Calculated properties

Compound	Space group	System	Functional	Remark	Result	experiment
Be3Zn5S7Se	P3m1	-	HLE16	-	mean electron mass 0.34 m_e	-
cubic perovskite SrFeO3	Pm-3m	+3% biaxial strain in the (110) plane	SevenNet-0 (machine-learned potential)	-	volume 12.4 Å³/atom	-
indium monosulfide	R-3m	(0001)-plane biaxial strain: -3%	HSE06+D3(BJ)	-	theoretical smallest direct gap 2.225 eV	unstrained InS (Pnnm): smallest direct gap 2.45 eV (single crystal, 290 K, electroreflectance)
Al2GeS	I-42d	-	PBE0+SOC	-	bulk modulus 69 GPa	-
MgTiN2	Pmmn	-	PBEsol	-	theoretical smallest direct gap 0.723 eV	-
ZrMoTi2Si4	Pm	-	PBEsol	-	volume 15.0 Å³/atom	-
CsKIn2Pb2	P4mm	+1.12% shear strain between [100] and [001]	SOGGA	-	energy relative to the unstrained cell 0.083 meV/atom; shear stress 0.064 GPa	-
Ca2AuO2Br	R-3m	-	SevenNet-0 (machine-learned potential)	-	lowest optical phonon at the zone centre (negative if imaginary) 62.84 cm⁻¹	-
CaMgPd6	P4/mmm	-	PBEsol+SOC	-	density of states within about 0.2 eV of the Fermi level 0.928 states/eV per atom	-
Lu3InS6	R3	-	SCAN+rVV10	-	mean electron mass 0.75 m_e	-
V2CuPd5	I4/mmm	-	SevenNet-0 (machine-learned potential)	-	energy of formation -0.20 eV/atom	-
Fe6Al3VSi2	Cmmm	-0.8% uniaxial strain along [001]	PBEsol	-	density of states within about 0.4 eV of the Fermi level 0.739 states/eV per atom; energy relative to the unstrained cell 0.673 meV/atom; uniaxial stress, positive in tension -2.458 GPa	-
MnSi4	Im-3m	-	r2SCAN	-	density of states within about 0.2 eV of the Fermi level 0.425 states/eV per atom; spin polarisation near the Fermi level -14.54 %; largest spin moment on one atom 1.709 μB	-
HfIrCu	Cmcm	-	r2SCAN	without LO-TO splitting	top optical phonon 232 cm-1	-
KSrMg4	F-43m	-	PBEsol	-	volume 31.5 Å³/atom	-
SiNbC2	I41/amd	-	PBEsol	-	volume 9.9 Å³/atom	-
Zn2N	Pnnm	-	HSE06	without LO-TO splitting	top optical phonon 402 cm-1	-
Mg2RuIn	P63/mmc	-	r2SCAN	-	volume 19.3 Å³/atom	-
fluorite-type cobalt disilicide	-	(001)-plane biaxial strain: +1%	LAK	-	density of states within about 0.2 eV of the Fermi level 0.333 states/eV per atom; mean Fermi velocity 7.616 10⁵ m/s; energy relative to the unstrained cell 1.171 meV/atom; mean in-plane stress, positive in tension 1.859 GPa	-
Ag2CdSnTe4	I-42m	-	HSE12	-	theoretical band gap 0.90 eV	-
ordered Ta0.5Nb0.5V2	F-43m	-	PET-OMat-S (machine-learned potential)	without LO-TO splitting	top optical phonon 346 cm-1	-
Sc2STeSe	P2/m	-	MVS	-	hole mass (harmonic mean over directions) 0.428 m_e	-
Au2Cd3	P-3m1	-	HSE03	-	lowest optical phonon at the zone centre (negative if imaginary) 57.24 cm⁻¹	-
MgZn2S3	Cmc21	-	PBEsol	-	volume 20.3 Å³/atom	-
PbZnTe2	P-4m2	on the lattice of HgZnTe2	PBEsol	without LO-TO splitting	top optical phonon 229 cm-1	-
Cs2SCl4Br2	I4/mmm	-	HSE06	-	volume 33.3 Å³/atom	-
Cu2CdGeSSe3	Cm	at 3 GPa	r2SCAN	-	longest distance from S to its first shell of neighbours 2.534 Å; change in volume -4.000 %	-
SbRh3	Pm-3m	-1.2% biaxial strain in the (001) plane	r2SCAN	-	lowest optical phonon at the zone centre (negative if imaginary) 114.9 cm⁻¹	-
ordered ZnS0.25Se0.75	I-42m	under uniaxial strain of -1% in the [001] direction	LDA	-	volume 21.4 Å³/atom	-
Li4Cu	I4/mmm	-	r2SCAN	-	volume 16.9 Å³/atom	-
Rb2LiYF6	Fm-3m	-	r2SCAN	-	density 4.079 g/cm³; mean distance to the nearest neighbour 2.288 Å; lattice constant a 8.527 Å; mean distance from the Y site to its 6 nearest neighbours 2.167 Å	-
kesterite-type copper zinc germanium sulfide	-	(100)-plane biaxial strain: +3%, cell clamped out of plane	DD-PBE0+SOC	-	theoretical band gap 1.42 eV	unstrained Cu2ZnGeS4 (I-4): band gap 2.07 eV (300 K, optical transmission)